According to optB88-vdW, 3R-Lu2CCl2 has an average volume per atom of 20.1 A^3/atom.
At the hybrid DFT (HSE06) level, orthorhombic Pb2CdS3 [Immm, no. 71] (+3% isotropic strain within the (001) plane) shows an average volume per atom of 25.4 A^3/atom.
According to DFT (PBEsol), trigonal ordered Sn0.25Ge1.75C [P3m1, no. 156] (+0.5% uniaxial deformation along [11-20]) has an average volume per atom of 15.9 A^3/atom.
According to r2SCAN+D4, trigonal Mg2Al2S3Te2 [P-3m1, no. 164] (pressurized to 1.5 GPa) has an average volume per atom of 23.1 A^3/atom.
At the DFT (r2SCAN) level, SeO3 [P6322] shows an average volume per atom of 9.2 A^3/atom. As measured, SeO3 (P-421c) has a volume of 15.32 Å³/atom (diffraction).
At the SOGGA level, trigonal ordered In0.5Ga0.5Sb0.25As0.75 [P3m1, no. 156] shows an average volume per atom of 26.6 A^3/atom.
According to SevenNet-0 (machine-learned potential), orthorhombic titanium [Fddd, no. 70] (remark: doubtful: it relaxed to a cell whose proportions differ from the given one's by over 8%) has an average volume per atom of 17.4 A^3/atom. Experiment gives Ti (P63/mmc) a volume of 17.64 Å³/atom (diffraction).
At the hybrid DFT (HSE06) level, trigonal RbLiSnCl6 [P312, no. 149] (+1.6% isotropic strain within the (0001) plane) shows an average volume per atom of 31.2 A^3/atom.
At the DFT-LDA level, L12 Ni3Sn [Pm-3m] shows an average volume per atom of 12.1 A^3/atom. Experiment gives it a volume of 13.03 Å³/atom (diffraction).
According to DFT (r2SCAN), Ca4Au4AsP3 [Imm2] has an average volume per atom of 21.2 A^3/atom.
According to hybrid DFT (HSE06), orthorhombic MgPd2Sb [Immm, no. 71] has an average volume per atom of 17.0 A^3/atom.
At the DFT (PBEsol) level, tetragonal Gd2AsN [P4/mmm, no. 123] shows an average volume per atom of 20.0 A^3/atom.
At the mBEEF level, cubic cadmium sulphide [F-43m, no. 216] shows an average volume per atom of 25.8 A^3/atom. Measurements on it find a volume of 24.81 Å³/atom (diffraction).
According to hybrid DFT (HSE06), tetragonal AgCuHgSiS4 [I-4, no. 82] has an average volume per atom of 21.0 A^3/atom.
According to DFT (r2SCAN), trigonal Mg6Pd2Zn [P-3m1, no. 164] has an average volume per atom of 17.8 A^3/atom.
At the hybrid DFT (HSE06) level, monoclinic Mg6Ga3SiGe2 [C2, no. 5] shows an average volume per atom of 19.8 A^3/atom.